First-principles data

In the lab, H2FeO2 (P-3m1) shows an ordered moment of 3.5 μB (for Fe, 10 K, neutron powder diffraction). At the rVV10 level, amakinite (H2FeO2) shows an elastic stiffness coefficient c44 of 27.21 GPa, a maximum local spin moment of 3.611 Bohr magnetons and a Poisson's ratio (Voigt–Reuss–Hill average) of 0.267. At the PBE level, AuZn3 [Pm-3m, #221] shows an elastic stiffness coefficient c44 of 10.46 GPa, a Poisson's ratio (Voigt–Reuss–Hill average) of 0.434, a longitudinal sound speed in the polycrystalline material of 3.270 km s⁻¹, a transverse acoustic velocity v_T in polycrystalline form of 1.119 km s⁻¹ and a Debye temperature Θ_D from the average sound velocity of 151.9 K. According to GFN1-xTB (tight binding), In4NP2As [R3m] has an elastic stiffness coefficient c44 of 8.87 GPa. At the PET-MAD-S 1.6 (machine-learned potential) level, ScYN2 [P4/mmm, #123] shows an elastic stiffness coefficient c44 of 138.1 GPa, a Poisson's ratio (Voigt–Reuss–Hill average) of 0.172, a longitudinal sound speed in the polycrystalline material of 8.187 km s⁻¹, a transverse acoustic velocity v_T in polycrystalline form of 5.154 km s⁻¹ and a Debye temperature Θ_D from the average sound velocity of 715.7 K. As measured, Hf (P63/mmc) has a longitudinal speed of sound of 3840 m/s (polycrystal). As measured, Hf (hcp, P63/mmc) has a Poisson's ratio of 0.289 and a transverse speed of sound of 2000 m/s. As measured, Hf (phase not stated) has a Debye temperature of 252 K (low temperature limit). At the PBEsol level, fcc Hf shows an elastic stiffness coefficient c44 of 66.35 GPa, a Poisson's ratio (Voigt–Reuss–Hill average) of 0.310, a longitudinal sound speed in the polycrystalline material of 3.540 km s⁻¹, a transverse acoustic velocity v_T in polycrystalline form of 1.856 km s⁻¹ and a Debye temperature Θ_D from the average sound velocity of 222.3 K. At the MACE-MPA-0 (machine-learned potential) level, Ti3NbCo8 [R3m] shows an elastic stiffness coefficient c44 of 60.45 GPa, a Poisson's ratio (Voigt–Reuss–Hill average) of 0.346, a longitudinal sound speed in the polycrystalline material of 6.039 km s⁻¹, a transverse acoustic velocity v_T in polycrystalline form of 2.929 km s⁻¹ and a Debye temperature Θ_D from the average sound velocity of 421.3 K. At the MACE-MPA-0 (machine-learned potential) level, Ni6SbSe2 [I4mm, #107] shows an elastic stiffness coefficient c44 of 39.65 GPa. At the PET-OMat-S (machine-learned potential) level, ScVHg [I4mm, #107] (remark: not the ground state) shows an elastic stiffness coefficient c44 of 60.09 GPa, a Poisson's ratio (Voigt–Reuss–Hill average) of 0.337, a longitudinal sound speed in the polycrystalline material of 3.972 km s⁻¹, a transverse acoustic velocity v_T in polycrystalline form of 1.968 km s⁻¹ and a Debye temperature Θ_D from the average sound velocity of 245.7 K. At the PET-OMat-S (machine-learned potential) level, Zn2STe [P-4m2] shows an elastic stiffness coefficient c44 of 32.63 GPa, a Poisson's ratio (Voigt–Reuss–Hill average) of 0.288, a longitudinal sound speed in the polycrystalline material of 4.187 km s⁻¹, a transverse acoustic velocity v_T in polycrystalline form of 2.286 km s⁻¹ and a Debye temperature Θ_D from the average sound velocity of 260.6 K. Experimentally, Mg3Bi2 (P-3m1) has a longitudinal speed of sound of 3.12 km/s (polycrystal, resonant ultrasound spectroscopy), a transverse speed of sound of 1.522 km/s (polycrystal, resonant ultrasound spectroscopy) and a Debye temperature of 175 K (single crystal, calorimetric, T^3 term of low-temperature heat capacity). At the LAK level, α-Mg3Bi2 (remark: doubtful) shows an elastic stiffness coefficient c44 of 9.34 GPa, a Poisson's ratio (Voigt–Reuss–Hill average) of 0.331, a longitudinal sound speed in the polycrystalline material of 3.049 km s⁻¹, a transverse acoustic velocity v_T in polycrystalline form of 1.531 km s⁻¹ and a Debye temperature Θ_D from the average sound velocity of 165.8 K. At the PET-OMat-S (machine-learned potential) level, WSiC2 [P3m1] shows an elastic stiffness coefficient c44 of 40.42 GPa, a Poisson's ratio (Voigt–Reuss–Hill average) of 0.346, a longitudinal sound speed in the polycrystalline material of 6.242 km s⁻¹, a transverse acoustic velocity v_T in polycrystalline form of 3.030 km s⁻¹ and a Debye temperature Θ_D from the average sound velocity of 447.0 K. According to MACE-MPA-0 (machine-learned potential), Sc2Pd3Al3 [P-4m2] has an elastic stiffness coefficient c44 of 43.36 GPa.